According to DFT (LDA), AlN:Ca,Si (16.7 and 16.7 cat%, respectively), layered hexagonal structure with the layers fixed flat (0 GPa, Al$_{32}$Ca$_8$Si$_8$N$_{48}$ quasirandom supercell, single configuration) (remark: not checked against measurements) has a cell parameter a of 3.354 Å and a lattice constant c of 4.226 Å.
At the DFT-r2SCAN level, sphalerite-type Ga$_{0.75}$Sc$_{0.25}$N with Gd occupying 8.33% of the cation sublattice (0 GPa, Ga$_{32}$Sc$_{12}$Gd$_4$N$_{48}$ quasirandom supercell, single configuration) (remark: not checked against measurements) shows a cell parameter a of 4.661 Å.
At the r2SCAN+rVV10 level, (Mg, W) co-doped SrTiO$_3$ perovskite (1 Mg and 1 W on Ti sites per 4 f.u.) (most stable configuration found, fully relaxed, P$\bar{1}$ symmetry, pseudocubic a ≤ b ≤ c) (remark: not checked against measurements; its symmetry isn't settled) shows a lattice parameter along the a axis of 3.909 Å, a lattice parameter b of 3.909 Å, a lattice parameter c of 3.949 Å, a formula unit volume V$_{fu}$ of 60.35 Å³ and a mean bridging-anion bond angle between neighbouring octahedra of 171.3 degrees.
At the DFT (LDA) level, zinc blende Al0.83Sc0.17N with Ga on 33.3% of the cation sites (stress-free, one quasi-random Al24Ga16Sc8N48 cell) shows a cell parameter a of 4.457 Å.
At the DFT-HSE06 level, Al$_{0.83}$Sc$_{0.17}$N (wurtzite), O content 12.5% of anion sites, compensating cation vacancies 4.17% of cation sites (0 GPa, Al$_{38}$Sc$_8$N$_{42}$O$_6$ quasirandom supercell, single configuration) (remark: not checked against measurements) shows a cell parameter a of 3.188 Å and a lattice constant c of 4.963 Å.
At the DFT-PBEsol level, ZrO$_2$:Ce (Pca2₁, Ce on 6.25% of cation sites) ((001) film, ε$_{xx}$ = ε$_{yy}$ = 0%, single SQS cell (Zr$_{30}$Ce$_2$O$_{64}$)) (remark: not checked against measurements) shows a cell parameter a of 5.274 Å, a lattice constant b of 5.077 Å and a lattice constant c of 5.098 Å.
At the r2SCAN+rVV10 level, Mg-substituted polar orthorhombic Hf$_{0.5}$Zr$_{0.5}$O$_2$ with Mg on 6.25% of cation sites and 3.12% of the O sites vacant to compensate it (0 GPa, Hf$_{15}$Zr$_{15}$Mg$_2$O$_{62}$ quasirandom supercell, single configuration) (remark: not checked against measurements) shows a cell parameter a of 5.220 Å, a lattice constant b of 5.045 Å and a lattice constant c of 5.078 Å.
At the DFT-r2SCAN level, B-doped layered hexagonal GaN (16.7% of cation sites, layers held flat) (in-plane lattice fixed to that of wurtzite (0001) at 0% biaxial strain, one Ga$_{40}$B$_8$N$_{48}$ special quasirandom structure) (remark: not checked against measurements) shows a cell parameter a of 3.076 Å and a lattice constant c of 5.432 Å.
At the r2SCAN+rVV10 level, wurtzite GaN co-doped with Zn (4.17% of cation sites) and Nb (2.08% of cation sites) (0 GPa, Ga$_{45}$Zn$_2$NbN$_{48}$ quasirandom supercell, single configuration) (remark: not checked against measurements) shows a cell parameter a of 3.187 Å and a lattice constant c of 5.182 Å.
According to DFT-r2SCAN, wurtzite GaN co-doped with Ca (16.7% of cation sites) and Ge (16.7% of cation sites) (0 GPa, Ga$_{32}$Ca$_8$Ge$_8$N$_{48}$ quasirandom supercell, single configuration) (remark: not checked against measurements) has a cell parameter a of 3.275 Å and a lattice constant c of 5.276 Å.
According to RPBE, rock-salt SnP has a unit-cell edge length a of 5.634 Å. In experiments on it, a = 5.536 Å (NaCl type, high-pressure phase quenched to ambient, powder X-ray diffraction).
At the DFT-r2SCAN level, NaAuGe (Imm2) (lattice parameters a < b < c) shows a unit-cell edge length a of 4.424 Å, a lattice parameter b of 7.235 Å and a lattice parameter c of 7.546 Å. Experimentally, NaAuGe (Imm2) has a = 4.422, b = 7.238, c = 7.531 Å (single crystal, single-crystal X-ray diffraction, on the paper's own axes).
At the DFT-r2SCAN level, polar orthorhombic Hf$_{0.5}$Zr$_{0.5}$O$_2$ whose cation sites are 6.25% Ga and 6.25% Sc, with 3.12% of the O sites vacant to compensate (0 GPa, Hf$_{14}$Zr$_{14}$Ga$_2$Sc$_2$O$_{62}$ quasirandom supercell, single configuration) (remark: not checked against measurements; a more distorted form of the stress-free polar phase is lower) shows a cell parameter a of 5.262 Å, a lattice constant b of 5.047 Å and a lattice constant c of 5.077 Å.
According to DFT-PBEsol, wurtzite GaN alloyed with Lu at 16.7% of the cation sites ((0001) film, ε$_{xx}$ = ε$_{yy}$ = -2%, single SQS cell (Ga$_{40}$Lu$_8$N$_{48}$)) (remark: not checked against measurements) has a cell parameter a of 3.203 Å and a lattice constant c of 5.319 Å.
At the DFT-HSE06 level, polar o-HfO$_2$ co-doped on the cation sublattice with Y (12.5%) and Nb (12.5%) (0 GPa, Hf$_{24}$Y$_4$Nb$_4$O$_{64}$ quasirandom supercell, single configuration) (remark: not checked against measurements) shows a cell parameter a of 5.268 Å, a lattice constant b of 5.053 Å and a lattice constant c of 5.085 Å.
At the r2SCAN+rVV10 level, AlN (wurtzite), Zr content 6.25% of cation sites, compensating cation vacancies 2.08% of cation sites (0 GPa, Al$_{44}$Zr$_3$N$_{48}$ quasirandom supercell, single configuration) (remark: not checked against measurements) shows a cell parameter a of 3.149 Å and a lattice constant c of 4.957 Å.